r2SCANh run on RbAu3Ga4S8 (rubidium gold gallium sulfide) in Pbam finished: cell volume per atom = 25 Å^3/atom
HSE run on dolomite-type MgSnB2O6 finished: cell volume per atom = 10 Å^3/atom [measured: volume = 9.55 Å³/atom (diffraction)]
r²SCAN run on RbBa2Zr2N4F in I4/mmm finished: cell volume per atom = 20 Å^3/atom
r2SCAN+U run on TaMo2O6 (tantalum molybdenum oxide) in P42nm finished: cell volume per atom = 12 Å^3/atom
HSE run on double perovskite strontium aluminum tantalate finished: cell volume per atom = 12 Å^3/atom
r²SCAN run on Tl2Zn3S4 (thallium zinc sulfide) in Ibam finished: cell volume per atom = 23 Å^3/atom
r²SCAN run on strontium bromide (SrBr2) in P4/n finished: cell volume per atom = 33 Å^3/atom [measured: volume = 32.08 Å³/atom (diffraction)]
r²SCAN run on Ti4MgC4O in I4/mmm finished: cell volume per atom = 10 Å^3/atom
r2SCAN+rVV10 run on MgZr2SnSe6 (magnesium zirconium tin selenide) in R3 finished: cell volume per atom = 26 Å^3/atom
r²SCAN run on Sc3Mg2AlB12 (scandium magnesium aluminum boride) in P6/mmm finished: cell volume per atom = 10 Å^3/atom
HSE06+D3 run on CuGe2BP4 in I-42m finished: cell volume per atom = 16 Å^3/atom
r²SCAN run on TiFeGdPbO6 in P21 finished: cell volume per atom = 12 Å^3/atom
r²SCAN run on CaAl3 in R-3m finished: cell volume per atom = 20 Å^3/atom
r²SCAN run on Ti8C3N2 in C2/m finished: cell volume per atom = 12 Å^3/atom
r²SCAN run on Al2Ti5Si2N10 in P-3m1 finished: cell volume per atom = 10 Å^3/atom
r²SCAN run on ScBe3O3F3 in R3 finished: cell volume per atom = 9 Å^3/atom
r²SCAN run on Mn3ScO6 (manganese scandium oxide) in P-1 finished: cell volume per atom = 11 Å^3/atom
r²SCAN run on Na3IrB (sodium iridium boride) in P4/nmm finished: cell volume per atom = 25 Å^3/atom
r²SCAN run on SiC3 in P63mc finished: cell volume per atom = 11 Å^3/atom
r²SCAN run on GaAlP2 (gallium aluminum phosphide) in P3m1 finished: cell volume per atom = 20 Å^3/atom
r²SCAN run on Ti4WN5 (titanium tungsten nitride) in I4/m finished: cell volume per atom = 10 Å^3/atom
r²SCAN run on W3Si2O13 in R-3 finished: cell volume per atom = 14 Å^3/atom
r²SCAN run on MnRuAl2 intermetallic in Fm-3m finished: cell volume per atom = 14 Å^3/atom
r2SCAN+U run on CoMnO2 (cobalt manganese oxide) in I-42d finished: cell volume per atom = 13 Å^3/atom
r2SCAN+rVV10 run on AgCuAl2Te4 (silver copper aluminum telluride) in I-4 finished: cell volume per atom = 29 Å^3/atom
HSE run on garnet Lu3Li3Te2O12 finished: cell volume per atom = 11 Å^3/atom
r2SCAN+rVV10 run on Ga3GeSbAs2 in Pmn21 finished: cell volume per atom = 24 Å^3/atom
r²SCAN run on Sr3BaCs4Sb3AsO12 in R3 finished: cell volume per atom = 24 Å^3/atom
HSE run on LiSi2P3 in Cmc21 finished: cell volume per atom = 19 Å^3/atom
r2SCAN+rVV10 run on CuSbTe in C2/m finished: cell volume per atom = 28 Å^3/atom
r²SCAN run on WBaSiN4 in P63 finished: cell volume per atom = 16 Å^3/atom
r2SCANh run on Ga3AsS3 in R3m finished: cell volume per atom = 21 Å^3/atom